Simulation summary

DFT (PBEsol) run on Pt2Ni6GeSi3 [Pm] finished: volume per atom = 11.9 Å³ per atom
MACE-MPA-0 (machine-learned potential) run on In2ScAlO6 [P4/mmm] finished: volume per atom = 12.0 Å³ per atom
r2SCAN meta-GGA run on HfTiN2 [P-3m1] finished: volume per atom = 10.6 Å³ per atom
PET-MAD-S 1.6 (machine-learned potential) run on beta-Sn3N4 [P63/m] finished: volume per atom = 16.8 Å³ per atom
r2SCAN meta-GGA run on KGaSe2 (potassium gallium selenide) [I-42d] finished: volume per atom = 28.8 Å³ per atom
PET-OMat-S (machine-learned potential) run on CuCo5S8 (copper cobalt sulfide) [F-43m], -0.5% biaxial strain in the (111) plane finished: volume per atom = 14.7 Å³ per atom
DFT (PBE) run on PbSrHfSnO6 [Pmmm], at 9 GPa finished: volume per atom = 13.4 Å³ per atom
r2SCAN meta-GGA run on PbHfO3 (lead hafnium oxide) [P4mm] finished: volume per atom = 14.3 Å³ per atom [experiment: PbHfO3 (Pbam): volume 14.12 Å³/atom (diffraction)]
PET-OMat-S (machine-learned potential) run on rock-salt NbC [Fm-3m], -1.6% biaxial strain in the (001) plane finished: volume per atom = 11.2 Å³ per atom [experiment: unstrained NbC (Fm-3m): volume 11.16 Å³/atom (diffraction)]
PBE+D3(BJ) run on LiAsO3 [R3m] (remark: doubtful) finished: volume per atom = 15.1 Å³ per atom [experiment: LiAsO3 (R-3): volume 9.48 Å³/atom (diffraction)]
DFT (PBE) run on Zn2BiBr [R-3m] finished: volume per atom = 25.8 Å³ per atom
DFT (PBEsol) run on HfZrN2 (hafnium zirconium nitride) [P4mm] finished: volume per atom = 11.6 Å³ per atom